First-principles data

Within r²SCAN, monoclinic BiGe3LiTe5 (Cm, no. 8) is found to have an average volume per atom of 28.9 Å³/atom. Within HSE06, CsNaS3 (Cmc21) is found to have an average volume per atom of 29.1 Å³/atom. Within r²SCAN, triclinic O16ReZr7 (P1, no. 1) is found to have an average volume per atom of 11.5 Å³/atom. rhombohedral Pt3Tm4 (R-3, no. 148) was studied in r²SCAN, where its average volume per atom equals 22.1 Å³/atom. Within r2SCANh, trigonal BiGeTe3 (P-31m, no. 162) is found to have an average volume per atom of 35.7 Å³/atom. rhombohedral CuRhSr2 (R3m, no. 160) was studied in r²SCAN, where its average volume per atom equals 31.2 Å³/atom. Within r²SCAN, monoclinic CTiZr (C2/m, no. 12) is found to have an average volume per atom of 15.2 Å³/atom. Within PBEsol, tetragonal Al6MoTi (P4/mmm, no. 123) is found to have an average volume per atom of 15.1 Å³/atom. Within r²SCAN, tetragonal HfMnTa (I4mm, no. 107) is found to have an average volume per atom of 16.5 Å³/atom. Within PBE0, AlO3Sc perovskite (Pnma, no. 62) is found to have an average volume per atom of 9.2 Å³/atom. Measurements on it find a volume of 9.30 Å³/atom (293 K, diffraction). tetragonal AlO6Ta2 (P42/mnm, no. 136) was studied in r²SCAN, where its average volume per atom equals 10.7 Å³/atom. Within r²SCAN, tetragonal Ga3Ir (P42/mnm, no. 136) is found to have an average volume per atom of 17.6 Å³/atom.